Computed values

CsCr(SeO4)2 (space group P-3) was studied in r²SCAN, where its volume equals 16.3 Å³ per atom.
Within r²SCAN, MgMnNi6 (space group Fm-3m) is found to have a volume of 11.4 Å³ per atom.
RbLuHfO4 (space group R3m) was studied in HSEsol, where its volume equals 13.8 Å³ per atom.
Within r²SCAN+U, LiCoCrO3(PO4) (space group P1) is found to have a volume of 13.6 Å³ per atom.
In the lab, NbSe2 (P63/mmc) shows a volume of 21.44 Å³/atom (diffraction). 2H-niobium diselenide was studied in optB86b-vdW, where its volume equals 22.1 Å³ per atom.
Fe3Be2Ge (space group P6/mmm) was studied in r²SCAN, where its volume equals 12.7 Å³ per atom.
Within r²SCAN, MnCo2NiC (space group P4/mmm) is found to have a volume of 10.7 Å³ per atom.
Within r²SCAN, HfCo3 (space group Pm-3m) is found to have a volume of 12.7 Å³ per atom.